DFT results

NiAs<sub>2</sub>O<sub>4</sub> in P4<sub>2</sub>/mbc was studied in PBE+U, where its maximum site-projected spin moment equals 1.739 Bohr magnetons.
In experiments on MnCO3 (R-3c), the ordered moment is 5 μB (calcite, for Mn). Within DFT-PBEsol, rhodochrosite (MnCO3) in R-3c is found to have a maximum site-projected spin moment of 4.450 Bohr magnetons.
A neutral Ti vacancy (site 2 of 2) in BaSrTi2O6 in R3m (30-atom cell) was studied in DFT-PBE, where its maximum site-projected spin moment equals 0.802 Bohr magnetons.
In the lab, RbNiCl3 (P63/mmc) shows an ordered moment of 1.2 μB (for Ni, neutron diffraction). the rubidium nickel chloride RbNiCl<sub>3</sub> in P6<sub>3</sub>/mmc was studied in vdW-DF-cx (remark: not the ground state), where its maximum site-projected spin moment equals 1.423 Bohr magnetons.